Simulation summary

orthorhombic HfZrN [Cmmm]
functional: DFT-r2SCAN
electronic density of states near the Fermi level (within about 0.2 eV): 0.411 states/eV per atom

tetragonal ZrSiO4(100) surface [I41/amd], 9.9 Å slab
functional: DFT-PBEsol
nearest-neighbor distance averaged over all atoms: 1.716 Å
film thickness measured between the outermost atomic centers: 8.961 Å
shortest interatomic distance d_min: 1.621 Å

h-ZrRuP(10-10) surface [P-62m], 5.6 Å slab
functional: DFT-PBEsol
specific surface energy: 2.59 J/m2

scheelite-type KO4I(001) surface, 13.0 Å slab
functional: DFT-PBEsol
remark: doubtful: it includes the strain energy of another functional's geometry
specific surface energy: 0.16 J/m2

TaVO5 [P21/m], (010) surface, 7.4 Å film
functional: rSCAN
calculated band gap: 1.93 eV

CoNiAl2 [Pmma], (100) surface, 4.0 Å film
functional: DFT-r2SCAN
remark: doubtful: it includes the strain energy of another functional's geometry
specific surface energy: 2.11 J/m2

tetragonal HfO2(100) surface, 3.5 Å slab
functional: DFT-r2SCAN
ionization potential: 6.42 eV

HfZrTi2O8 [Imm2]
functional: DFT-PBEsol
cell volume per atom: 11.5 Å3/atom

nickeline (NiAs), neutral point defect Vac_Ni, 32-atom host supercell
functional: DFT (LDA)
electronic density of states near the Fermi level (within about 0.4 eV): 0.563 states/eV per atom

Be2Cr [P63/mmc]
functional: DFT-PBE
remark: doubtful
ΔEf: -0.22 eV atom⁻¹

Ru2CoAl3 [Cmmm], (100) surface, 6.2 Å film
functional: SevenNet-0 (machine-learned potential)
specific surface energy: 2.35 J/m2

ullmannite (NiSbS), point defect Cu_Ni, 1 of 8 replaced
functional: DFT-PBE
lattice parameter a: 5.983 Å
average of the 6 shortest interatomic distances from the doping site: 2.553 Å
relative variation of the volume per atom: 1.325 %

monoclinic ZrTiSn2S8 [P2], 2D slab, 1 ML
functional: PBE+D3(BJ)
ionization potential: 6.57 eV

orthorhombic SrPd4Pt [Cmmm]
functional: r2SCAN+rVV10
electronic density of states near the Fermi level (within about 0.4 eV): 0.747 states/eV per atom

rhombohedral PtCu4 [R-3m], neutral point defect Vac_Cu (next to 9 Cu and 3 Pt), in the copper-rich limit, using a cell of 35 atoms
functional: MACE-MPA-0 (machine-learned potential)
ΔEf: 1.03 eV

wurtzite CdSe [P63mc], (10-10) surface, 11.4 Å film
functional: DFT-HSE06
ionization potential: 6.25 eV
experiment: CdSe (P63mc): ionisation energy 6.62 eV (photoemission)